With DFT-HSE06, we obtain for AlGa<sub>3</sub>N<sub>2</sub>As<sub>2</sub> (Cm) a volume of 16.4 Å³/atom.
Calculations on ZnCdMgTeO<sub>6</sub> (R3) with DFT-PBEsol (remark: without LO-TO splitting) yield a highest zone-center phonon frequency of 684 cm-1.
With r2SCAN+rVV10, we obtain for NiAgScMg (F-43m) a volume of 16.6 Å³/atom.
With Tersoff (force field), we obtain for zinc-blende gallium arsenide (F-43m) (uniaxial [111] strain of +3.6%) an energy relative to the unstrained cell of 8.969 meV/atom and a uniaxial stress, positive in tension of 3.567 GPa.
With rVV10, we obtain for Ga<sub>3</sub>In<sub>3</sub>SSe<sub>5</sub> (Cm) a calculated smallest direct gap of 0.218 eV.
With DFT-r2SCAN, we obtain for In<sub>2</sub>Cu<sub>2</sub>Pt<sub>2</sub>TiZr (P-4m2) a volume of 16.5 Å³/atom.
With DFT-HSE06, we obtain for Sn<sub>2</sub>Ag (Pnnm) (remark: without LO-TO splitting) a highest zone-center phonon frequency of 170 cm-1.
With DFT-r2SCAN, we obtain for Ni<sub>3</sub>Ba (R-3m) (uniaxial [0001] strain of -2%) a density of states within about 0.2 eV of the Fermi level of 0.794 states/eV per atom, a mean Fermi velocity of 3.192 10⁵ m/s, an energy relative to the unstrained cell of 3.077 meV/atom and a uniaxial stress, positive in tension of -2.599 GPa.
With DFT-r2SCAN, we obtain for KRb2BP2 (I4/mmm) a formation energy of -0.38 eV/atom.
Calculations on MgZnO2 (P3m1) with DFT-HSE06 yield a calculated band gap of 3.52 eV. When Mg0.5Zn0.5O (alloy) is measured, the band gap is 4.5 eV (film, metastable solid solution).
Calculations on NiZnRuTa (Pmmm) with DFT-r2SCAN yield a volume of 13.7 Å³/atom.
With DFT-r2SCAN, we obtain for ZnLuIn (P-62m) a lowest optical phonon at the zone centre (negative if imaginary) of 80.83 cm⁻¹.
Calculations on WScMg<sub>2</sub>SO<sub>5</sub> (P1) with PET-OMAD-S (machine-learned potential) yield a volume of 12.2 Å³/atom.
Calculations on Be4Se3O (P-43m) (+2% uniaxial strain along [110], other dimensions held) with N12 yield a lowest optical phonon at the zone centre (negative if imaginary) of 151.1 cm⁻¹, a mean electronic relative permittivity of 5.857 and a long-wavelength refractive index (mean over directions) of 2.420.
With DFT-r2SCAN, we obtain for ZnAg<sub>2</sub>Sr<sub>3</sub> (P2/m) a volume of 29.5 Å³/atom.
Calculations on RuAl2 (I4/mmm) with PET-OMAD-S (machine-learned potential) yield an elastic constant C44 of 146.8 GPa, a Poisson's ratio (Hill average) of 0.231, a longitudinal speed of sound in a polycrystal of 7.039 km/s, a transverse speed of sound in a polycrystal of 4.163 km/s and an elastic Debye temperature of 574.4 K. Experiment gives RuAl2 (orthorhombic TiSi2 type, Fddd) a Debye temperature of 520 K (ceramic, from elastic constants, ultrasonic pulse echo).
Calculations on Zn<sub>3</sub>Pd<sub>2</sub> (R-3m) with r2SCAN+SOC yield a density of states within about 0.2 eV of the Fermi level of 0.195 states/eV per atom.
Calculations on Al<sub>2</sub>Ni<sub>3</sub>Co (P2/m) with MACE-MPA-0 (machine-learned potential) yield a volume of 11.6 Å³/atom.
Calculations on BaAl2O4 (P6322) (-1.5% uniaxial strain along [1-100]) with B3LYP+SOC yield a calculated band gap of 5.92 eV. In the lab, BaAl2O4 (P63) shows an optical gap of 6.5 eV (roughly, at 10 K, by ultraviolet excitation spectroscopy, on a powder).
Calculations on ZrSi5N8 (R-3m) with MS1 yield a formation energy of -0.82 eV/atom.
With DFT-HSE06, we obtain for MoHf<sub>2</sub> (P-3m1) a bulk modulus of 142 GPa.
With DFT-PBEsol, we obtain for ZnRh<sub>2</sub>Nb (I4/mmm) a formation energy of -0.53 eV/atom.
With DFT-r2SCAN, we obtain for Li<sub>2</sub>RbCsI<sub>4</sub> (Imm2) ((100)-plane biaxial strain: +1%) a longest distance from Cs to its first shell of neighbours of 4.832 Å and a strain normal to the (100) plane of -0.728 %.
With G0W0+BSE, we obtain for K2SeO3 (P-3m1) a binding energy of the lowest direct exciton of 2.263 eV, an energy of the lowest bright exciton of 5.835 eV and a refractive index at 589 nm with excitons of 1.644.
With DFT-PBEsol, we obtain for ScFe<sub>2</sub>WN (P4/mmm) a bulk modulus of 198 GPa.
With DFT-r2SCAN, we obtain for Sc3AlN4 (Pm-3m) (at 2 GPa) a volume of 10.7 Å³/atom.
Calculations on AgBa<sub>2</sub>LiBr<sub>6</sub> (R3) with DFT-r2SCAN yield a density of 4.497 g/cm³, a mean distance to the nearest neighbour of 2.847 Å, a lattice constant a of 7.681 Å, a lattice constant c of 18.84 Å and a mean distance from the Li site to its 6 nearest neighbours of 2.750 Å.
Calculations on ThBaRb<sub>2</sub>S<sub>4</sub> (P2/m) (at the lattice parameters of Rb<sub>2</sub>BaThSe<sub>4</sub>) with DFT-r2SCAN (remark: without LO-TO splitting) yield a highest zone-center phonon frequency of 264 cm-1.
With HISS+SOC, we obtain for TlRb<sub>2</sub>I<sub>3</sub> (Immm) ((001)-plane biaxial strain: -0.75%) (remark: without LO-TO splitting) a highest zone-center phonon frequency of 90 cm-1.
With DFT-r2SCAN, we obtain for ZrAu2Zn (Fm-3m) a density of states within about 0.2 eV of the Fermi level of 0.387 states/eV per atom, a mean Fermi velocity of 7.138 10⁵ m/s, a Drude plasma energy (mean over directions) of 5.507 eV and a resistivity times mean free path, ρλ (mean over directions) of 12.42 10⁻¹⁶ Ω m².
With r2SCAN+D3(BJ), we obtain for Sn<sub>3</sub>TeSe<sub>5</sub> (R3) a hole mass (harmonic mean over directions) of 0.730 m_e.
Calculations on CdIn2GeN4 (I-42m) with DFT-PBEsol yield a bulk modulus of 146 GPa.